Tl$_4$PbTe$_3$ (I4/mcm, tetragonal) by DFT (r2SCAN) → unit-cell edge length a 8.961 Å, c lattice constant 13.31 Å, mass per unit volume 8.747 g/cm3, mean NN distance 3.224 Å; vs lab value: a = 8.841 Å (tetragonal), density = 9.161 g/cm³ (tetragonal, calculated from measured lattice parameters, X-ray)
PbCd$_2$SeTe$_2$ (Cm, monoclinic) by DFT (r2SCAN) → unit-cell edge length a 16.49 Å, unit-cell edge length b 4.660 Å, c lattice constant 11.18 Å, mass per unit volume 5.978 g/cm3, mean NN distance 2.795 Å, interaxial angle β in the conventional cell 97.68 degrees
LaAlO$_3$ (I4/mcm, tetragonal), +1.5% [001] uniaxial strain by DFT (PBE) → unit-cell edge length a 5.365 Å, c lattice constant 7.787 Å, mass per unit volume 6.340 g/cm3, mean NN distance 2.046 Å, shortest center-to-vertex distance in the Al coordination polyhedron 1.915 Å, distance from aluminum to the furthest atom in its first coordination sphere 1.947 Å; vs lab value: unstrained LaAlO3 (perovskite, R-3c): density = 6.532 g/cm³ (from unit-cell volume)
HfCoGa$_5$ (P4/mmm, tetragonal), (001)-plane biaxial strain: -0.5% by DFT (PBE) → unit-cell edge length a 4.133 Å, c lattice constant 6.656 Å, mass per unit volume 8.560 g/cm3, mean NN distance 2.573 Å, shortest center-to-vertex distance in the Co coordination polyhedron 2.446 Å, distance from cobalt to the furthest atom in its first coordination sphere 2.446 Å
Hg2BiBr (R-3m), at 6 GPa by DFT (PBE) → unit-cell edge length a 4.098 Å, mass per unit volume 10.62 g/cm3, mean NN distance 2.994 Å, shortest center-to-vertex distance in the Hg coordination polyhedron 2.981 Å, distance from mercury to the furthest atom in its first coordination sphere 3.033 Å, volumetric change -13.77 %
Co$_3$Ag$_2$Cu (P3m1, trigonal) by DFT (PBE) → unit-cell edge length a 2.672 Å, c lattice constant 26.21 Å, mass per unit volume 9.342 g/cm3, mean NN distance 2.557 Å, shortest center-to-vertex distance in the Ag coordination polyhedron 2.672 Å, distance from silver to the furthest atom in its first coordination sphere 2.800 Å
TaWSi$_4$ (Cmmm, orthorhombic) by DFT (PBEsol) → unit-cell edge length a 4.567 Å, unit-cell edge length b 7.966 Å, c lattice constant 4.568 Å, mass per unit volume 9.533 g/cm3, mean NN distance 2.641 Å, shortest center-to-vertex distance in the Si coordination polyhedron 2.640 Å
LiFeS$_2$O$_8$ (C2/m, monoclinic) by DFT (PBEsol) → unit-cell edge length a 7.935 Å, unit-cell edge length b 5.207 Å, c lattice constant 6.697 Å, mass per unit volume 3.066 g/cm3, mean NN distance 1.558 Å, interaxial angle β in the conventional cell 93.61 degrees
Sc$_2$GaN$_3$ (P$\bar{3}$m1, trigonal) by DFT (PBE) → unit-cell edge length a 3.161 Å, c lattice constant 7.588 Å, mass per unit volume 5.100 g/cm3, mean NN distance 2.210 Å, shortest center-to-vertex distance in the Sc coordination polyhedron 2.229 Å, distance from scandium to the furthest atom in its first coordination sphere 2.250 Å
Pb2TiMnO6 (P4/mmm) by DFT (LDA) → unit-cell edge length a 3.849 Å, c lattice constant 7.624 Å, mass per unit volume 9.017 g/cm3, mean NN distance 2.051 Å, shortest center-to-vertex distance in the O coordination polyhedron 1.850 Å, distance from oxygen to the furthest atom in its first coordination sphere 1.962 Å
WReS$_3$Se (P3m1, trigonal) by PBE+D3(BJ) → unit-cell edge length a 3.215 Å, c lattice constant 12.03 Å, mass per unit volume 8.405 g/cm3, mean NN distance 2.420 Å
CoPSe$_3$ (R$\bar{3}$, rhombohedral), at p = 2 GPa by r2SCAN+rVV10 → unit-cell edge length a 6.137 Å, c lattice constant 17.53 Å, mass per unit volume 5.693 g/cm3, mean NN distance 2.318 Å, shortest center-to-vertex distance in the P coordination polyhedron 2.233 Å, distance from phosphorus to the furthest atom in its first coordination sphere 2.326 Å
ScVAlC (P-6m2) by DFT (PBEsol) → unit-cell edge length a 3.033 Å, c lattice constant 13.96 Å, mass per unit volume 4.028 g/cm3, mean NN distance 2.289 Å, shortest center-to-vertex distance in the V coordination polyhedron 2.026 Å, distance from vanadium to the furthest atom in its first coordination sphere 2.026 Å
Mn$_3$Co$_3$Ga$_2$N$_2$ (Pmmm, orthorhombic) by DFT (PBEsol) → unit-cell edge length a 3.700 Å, unit-cell edge length b 3.705 Å, c lattice constant 7.395 Å, mass per unit volume 8.338 g/cm3, mean NN distance 1.995 Å
VNb$_5$N$_6$ (P$\bar{6}$m2, hexagonal), (11$\bar{2}$0)-plane biaxial strain: +2% by DFT (PBE) → unit-cell edge length a 2.993 Å, c lattice constant 16.80 Å, mass per unit volume 7.765 g/cm3, mean NN distance 2.196 Å, shortest center-to-vertex distance in the V coordination polyhedron 2.133 Å, distance from vanadium to the furthest atom in its first coordination sphere 2.181 Å
Al3Ga3N4As2 (P3m1) by DFT (PBEsol) → unit-cell edge length a 3.387 Å, c lattice constant 17.14 Å, mass per unit volume 4.836 g/cm3, mean NN distance 1.998 Å, shortest center-to-vertex distance in the As coordination polyhedron 2.317 Å, distance from arsenic to the furthest atom in its first coordination sphere 2.478 Å
Fe$_5$Co$_3$B$_4$ (Cm, monoclinic) by DFT (LDA) → unit-cell edge length a 6.930 Å, unit-cell edge length b 4.093 Å, c lattice constant 6.990 Å, mass per unit volume 8.365 g/cm3, mean NN distance 2.075 Å, interaxial angle β in the conventional cell 90.21 degrees
CuScSiO4 (I212121), at 3 GPa by DFT (r2SCAN) → unit-cell edge length a 6.086 Å, unit-cell edge length b 6.743 Å, c lattice constant 7.652 Å, mass per unit volume 4.243 g/cm3, mean NN distance 1.741 Å, mean bond length between the Sc site and its 4 nearest neighbours 2.052 Å
ScFe$_5$ (P6/mmm, hexagonal) by DFT (PBE) → unit-cell edge length a 4.831 Å, c lattice constant 3.945 Å, mass per unit volume 6.751 g/cm3, mean NN distance 2.478 Å, shortest center-to-vertex distance in the Fe coordination polyhedron 2.415 Å, distance from iron to the furthest atom in its first coordination sphere 2.416 Å
Si$_3$C (P$\bar{4}$m2, tetragonal), (001)-plane biaxial strain: +2.4% by DFT (r2SCAN) → unit-cell edge length a 3.510 Å, c lattice constant 4.925 Å, mass per unit volume 2.635 g/cm3, mean NN distance 2.087 Å, shortest center-to-vertex distance in the Si coordination polyhedron 2.023 Å, distance from silicon to the furthest atom in its first coordination sphere 2.280 Å
PbSiC$_2$ (P3m1, trigonal) by DFT (PBEsol) → unit-cell edge length a 3.385 Å, c lattice constant 11.29 Å, mass per unit volume 7.685 g/cm3, mean NN distance 2.001 Å
Sn$_4$S$_5$Se$_3$ (Cm, monoclinic), -1.6% [100] uniaxial strain by DFT (PBEsol) → unit-cell edge length a 12.56 Å, unit-cell edge length b 7.595 Å, c lattice constant 7.370 Å, mass per unit volume 4.992 g/cm3, mean NN distance 2.600 Å, shortest center-to-vertex distance in the Sn coordination polyhedron 2.564 Å
In$_2$GaAlO$_6$ (P$\bar{6}$m2, hexagonal), (0001)-plane biaxial strain: -0.75% by DFT (PBEsol) → unit-cell edge length a 3.264 Å, c lattice constant 12.04 Å, mass per unit volume 6.310 g/cm3, mean NN distance 1.961 Å, shortest center-to-vertex distance in the Al coordination polyhedron 1.882 Å, distance from aluminum to the furthest atom in its first coordination sphere 1.885 Å
AgVTiO$_4$ (Cmcm, orthorhombic) by PBE+U → unit-cell edge length a 5.684 Å, unit-cell edge length b 9.544 Å, c lattice constant 6.315 Å
VSSe (P3m1, trigonal), (0001)-plane biaxial strain: +0.8% by PBE+D3(BJ) → unit-cell edge length a 3.248 Å, c lattice constant 17.27 Å, mass per unit volume 5.114 g/cm3, mean NN distance 2.400 Å, shortest center-to-vertex distance in the S coordination polyhedron 2.334 Å, distance from sulfur to the furthest atom in its first coordination sphere 2.357 Å
MnFePdNi$_5$ (Amm2, orthorhombic), (001)-plane biaxial strain: -3% by DFT (PBE) → unit-cell edge length a 3.504 Å, unit-cell edge length b 7.024 Å, c lattice constant 7.517 Å, mass per unit volume 9.168 g/cm3, mean NN distance 2.464 Å, shortest center-to-vertex distance in the Ni coordination polyhedron 2.433 Å
InTe (Fm-3m) by DFT (PBE) → unit-cell edge length a 6.287 Å, mass per unit volume 6.480 g/cm3, mean NN distance 3.143 Å, shortest center-to-vertex distance in the In coordination polyhedron 3.143 Å, distance from indium to the furthest atom in its first coordination sphere 3.143 Å; vs lab value: a = 6.154 Å; InTe (I4/mcm): density = 6.29 g/cm³ (298 K)
SnGe$_3$Te$_4$ (Cm, monoclinic), (001)-plane biaxial strain: -1.5% by DFT (r2SCAN) → unit-cell edge length a 7.719 Å, unit-cell edge length b 4.194 Å, c lattice constant 14.59 Å, mass per unit volume 6.104 g/cm3, mean NN distance 2.837 Å, shortest center-to-vertex distance in the Ge coordination polyhedron 2.807 Å
wurtzite AlSb by DFT (PBE) → unit-cell edge length a 4.394 Å, c lattice constant 7.233 Å, mass per unit volume 4.084 g/cm3, mean NN distance 2.695 Å, shortest center-to-vertex distance in the Al coordination polyhedron 2.695 Å, distance from aluminum to the furthest atom in its first coordination sphere 2.706 Å; vs lab value: AlSb (zincblende, F-43m): density = 4.23 g/cm³
Nb$_4$AlC$_3$ (P6$_3$/mmc, hexagonal) by DFT (PBEsol) → unit-cell edge length a 3.120 Å, c lattice constant 24.12 Å, mass per unit volume 7.098 g/cm3, mean NN distance 2.267 Å, shortest center-to-vertex distance in the Al coordination polyhedron 2.880 Å, distance from aluminum to the furthest atom in its first coordination sphere 3.120 Å; vs lab value: a = 3.13, c = 24.12 Å, density = 7.06 g/cm³ (theoretical density from lattice parameters)
Tl$_3$NbS$_2$Se$_2$ (Fmm2, orthorhombic), (001)-plane biaxial strain: -3.6% by DFT (PBEsol) → unit-cell edge length a 10.08 Å, unit-cell edge length b 10.84 Å, c lattice constant 7.913 Å, mass per unit volume 7.133 g/cm3, mean NN distance 2.572 Å, shortest center-to-vertex distance in the Tl coordination polyhedron 2.968 Å
TiAl$_5$ (P$\bar{3}$m1, trigonal) by DFT (PBEsol) → unit-cell edge length a 2.872 Å, c lattice constant 27.29 Å, mass per unit volume 3.113 g/cm3, mean NN distance 2.801 Å